Computed values

Formula & Symmetry & System & Method & Remark & Mean atomic volume [Å³/atom] & lab value \\
\hline
Ga2 Mn5 Pb1 & I-4m2 & - & GGA-PBEsol & not the ground state & 14 & - \\
Mo1 Si1 Zr1 & Pnma & -0.75% biaxial strain parallel to (001) & GGA-PBEsol & - & 16 & - \\
Hf1 O6 Sn1 Zn2 & R3 & - & r²SCAN & - & 11 & - \\
Pd3Se4 & C2/m & - & r²SCAN & - & 20 & - \\
Co2 Mo1 Ni7 W2 & C2/m & - & CHGNet 0.3.0 (machine-learned potential) & - & 12 & - \\
Mo3 Ti1 & R-3m & -1.5% biaxial strain parallel to (11-20) & GGA-PBEsol & - & 15 & - \\
Bi1 In1 Ni2 & P4mm & - & HSE & - & 18 & - \\
Al2TaC2 & Immm & - & HSE & - & 12 & - \\
Br2 F1 H1 Sr2 & P-4m2 & - & r²SCANh & - & 22 & - \\
MgLaIrGe2 & I-4m2 & +3.6% uniaxial strain along [001] & TPSS & - & 20 & - \\
C1 Ga1 Mn1 W1 & P-6m2 & - & r²SCAN & doubtful & 12 & - \\
Cd4 Pb1 Se5 & I-4 & - & LDA & - & 30 & - \\
Ag1 Ga1 P2 Se6 & P-31c & - & rev-vdW-DF2 & - & 24 & volume = 23.44 Å³/atom (diffraction) \\
Fe4AuGeC2 & P-6m2 & - & r²SCAN & - & 11 & - \\
As1 B1 Ga1 N1 & Pmm2 & - & r²SCAN & - & 14 & - \\
O1 S1 Zr1 & Pnma & - & r²SCAN+rVV10 & - & 16 & O1 S1 Zr1 (P213): volume = 15.40 Å³/atom (diffraction) \\
Mn1 Ru1 & Imma & - & GGA-PBEsol & - & 13 & - \\
Al2 C2 Cr3 Nb1 & P3m1 & - & MS-PBEl & - & 12 & - \\
Bi1 Sc2 Te3 Y2 & Cmmm & - & vdW-DF-cx & - & 27 & - \\
Al1 B2 & P6/mmm & +2% [11-20] uniaxial strain & HSE12s & - & 9 & - \\
Sc2TaNbO8 & Pnc2 & +2.4% biaxial strain in the (001) plane & r²SCAN & - & 12 & - \\
NbRu3 & P63/mmc & - & GGA-PBEsol & - & 14 & - \\
ordered Ba0.5Sr0.5Cr2O4 & P-31m & - & GGA-PBEsol & - & 14 & - \\
Bi1 Co1 Zr3 & P2_1/m & - & PET-OMat-S (machine-learned potential) & - & 22 & - \\
Ga7 Pt2 Sc1 & I4/mmm & -2.4% biaxial strain parallel to (110) & SevenNet-0 (machine-learned potential) & - & 18 & - \\
Mg3 O8 V2 & Cmce & - & r²SCAN & - & 11 & - \\
Bi2 O5 S1 & P1 & P = 5 GPa & vdW-DF-cx & - & 13 & - \\
F6 N1 O2 P1 & C2/m & +1% biaxial strain parallel to (001) & HSE06+D3 & - & 12 & - \\
Ga2 Li1 P1 Se2 & I-4m2 & - & LDA & - & 21 & - \\
Pb3Sn3S4Se2 & P3m1 & -1% uniaxial strain along [11-20] & GGA-PBEsol & - & 25 & - \\
ordered LaNiSn0.5Si0.5As & P4mm & - & GGA-PBEsol & - & 21 & - \\
Mg2 Mo1 O5 & Cmcm & P = 15 GPa & MACE-MPA-0 (machine-learned potential) & - & 11 & - \\